Computed values

Compound	Space group	System	Method	Remark	Result	experiment
(0 0 1)-oriented orthorhombic Co$_6$Mn$_5$Si surface	Immm	5.9 Å slab	DFT-PBEsol	-	mean density of states in a window of roughly ±0.2 eV centred on E$_F$ 1.193 states/eV per atom; spin polarization near E$_F$ 24.80 %; max. atomic spin moment m$_s$ 3.242 μB	-
monoclinic Si$_2$Sn	Pm	neutral vacancy on the tin sublattice (VSn) (site 1 of 4), in the tin-rich limit, using a cell of 24 atoms	DFT-r2SCAN	-	defect formation energy 2.1 eV	-
Ni7PdPt8	C2/m	far pair	SOGGA11	-	mean density of states in a window of roughly ±0.4 eV centred on E$_F$ 1.590 states/eV per atom; spin polarization near E$_F$ -33.94 %; total magnetic moment per cell 14.84 μB; max. atomic spin moment m$_s$ 0.769 μB	-
elpasolite-type K2LiFeF6	Fm-3m	Br substituting for F, 1 in 24	DFT-PBEsol	-	substitutional energy 3.3 eV	-
orthorhombic AsP$_3$Pd$_2$Sr	Imm2	-	DFT-PBEsol	-	atomic volume 20 Å3/atom	-
monoclinic Ge$_5$S$_2$Se$_2$Te	Cm	-	DFT-PBEsol	-	lattice parameter a 13.41 Å; lattice parameter b 3.919 Å; lattice constant c 9.543 Å	-
CaPb2O2Cl2	C2/m	sheet, 1 layer	vdW-DF2	-	CBM depth below vacuum 3.3 eV	-
triclinic CaCu$_4$Mg$_4$Sc	P-1	-	DFT-r2SCAN	doubtful: the cell and its end members may not have kept one structure	mixing energy relative to CaMg$_2$Cu$_2$ and ScMg$_2$Cu$_2$ in the C2/m structure 37.15 meV atom⁻¹	-
VCdI4	C2/m	-	r2SCAN+D3(BJ)	-	net magnetic moment μ 0.5 μB/atom	-
Hf2TiS6	-	neutral S-on-Hf antisite in a sheet, 36-atom cell	HISS	-	calculated largest spacing between adjacent energy levels near the Fermi level 2.304 eV; calculated energy gap between occupied and unoccupied states 2.304 eV	-
Mg2ZnCd2O5	Cm	-	DFT-r2SCAN	doubtful	m$_h$* (harmonic average over directions) 0.840 m₀	-
In$_2$ScZn	-	(001)-oriented slab, film thickness ca. 7 Å, {0001} surface in the underlying hexagonal setting, Ga substitution at the outermost In positions	DFT-HSE06	-	calculated E$_{gap}$ 0.0 eV	-
(0 0 1)-oriented orthorhombic Au$_2$Mg$_8$Pd surface	Immm	6.2 Å slab	v2-sregTM	-	calculated E$_{gap}$ 0.0 eV	-
PtTeCl2	P-1	sheet, 4 layers	vdW-DF-cx	-	CBM depth below vacuum 5.6 eV	-
(10-10)-oriented hexagonal Al$_3$FeLa$_3$Si$_2$ surface	P-62m	18.3 Å slab	HISS	doubtful: it includes the strain energy of another functional's geometry	surface energy 1.1 J/m²	-
MoSi2-type Au2Al	I4/mmm	Ga substituting for Al, 1 in 16	PET-OMAD-S (machine-learned potential)	-	substitutional energy 0.7 eV	-
Ba5In2Sn	Fmmm	Ga substituting for Sn, 1 in 4	DFT-PBEsol	-	mean density of states in a window of roughly ±0.4 eV centred on E$_F$ 1.077 states/eV per atom	-
InGa3Al3P7	R3m	neutral Ga vacancy (site 2 of 3), 42-atom cell	r2SCAN+rVV10	-	max. atomic spin moment m$_s$ 0.386 μB	-
Mg4Hf3ZrRh4Ga4	P-43m	-	DFT-HSE06	-	calculated E$_{gap}$ 0.0 eV	-
trigonal CaSb$_2$Zn$_2$	P-3m1	-	DFT-PBEsol	-	atomic volume 25 Å3/atom	volume 25.50 Å³/atom (diffraction)
cubic B$_6$Y	Pm-3m	cadmium at the yttrium position (CdY), 1 in every 8 substituted	DFT-r2SCAN	-	mean density of states in a window of roughly ±0.4 eV centred on E$_F$ 0.130 states/eV per atom	-
Au$_3$Mn	-	(100)-oriented slab, ~8 Å thick, outermost Au replaced by Ag	WC	-	net magnetic moment μ 1.1 μB/atom	-
alpha-Ge$_3$N$_4$	-	lithium at the germanium position (LiGe) (site 1 of 2), 1 in every 12 substituted	r2SCAN+rVV10	-	total magnetic moment per cell 3 μB; max. atomic spin moment m$_s$ 0.635 μB	-
Ba2SrMg	P4/mmm	-	r2SCAN+SOC	-	mean density of states in a window of roughly ±0.4 eV centred on E$_F$ 1.190 states/eV per atom	-
(0 0 1)-oriented monoclinic Cr$_2$S$_4$Zr surface	C2/m	16.2 Å slab	DFT-r2SCAN	-	work function Φ 4.5 eV	-
(1 0 0)-oriented orthorhombic AlBTa surface	Cmcm	9.9 Å slab	HISS	-	mean density of states in a window of roughly ±0.2 eV centred on E$_F$ 0.420 states/eV per atom	-
rhombohedral ordered PbS$_{0.6}$Te$_{0.4}$	R-3m	-	DFT (LDA)	doubtful	m$_h$* (harmonic average over directions) 0.124 m₀	-
tetragonal Ag$_3$Sn	I4/mmm	neutral vacancy on the tin sublattice (VSn), in the silver-rich limit, using a cell of 32 atoms	DFT-r2SCAN	-	defect formation energy 0.8 eV	-
monoclinic Ir$_3$Ru	C2/m	neutral vacancy on the iridium sublattice (VIr) (site 1 of 3), calculated in a cell of 32 atoms	DFT-r2SCAN	-	mean outward relaxation of the nearest neighbours around the defect -0.019 Å; maximum displacement of a host atom from its unrelaxed position 0.036 Å	-
elpasolite F$_6$NaNiRb$_2$	-	platinum at the nickel position (PtNi), 1 in every 4 substituted	DFT-r2SCAN	doubtful: two programs disagree under PBEsol	mean density of states in a window of roughly ±0.4 eV centred on E$_F$ 0.145 states/eV per atom; spin polarization near E$_F$ -77.00 %; total magnetic moment per cell 8 μB; max. atomic spin moment m$_s$ 2.095 μB	-
tetragonal Al$_5$Cu	P4/mmm	zinc at the aluminum position (ZnAl) (site 1 of 3), 1 in every 20 substituted	SCAN+rVV10	-	mean density of states in a window of roughly ±0.4 eV centred on E$_F$ 0.329 states/eV per atom	-
LaYGa2Al2	P-3m1	neutral La vacancy, 24-atom cell, from the pure elements	DFT-PBEsol	-	defect formation energy 4.2 eV	-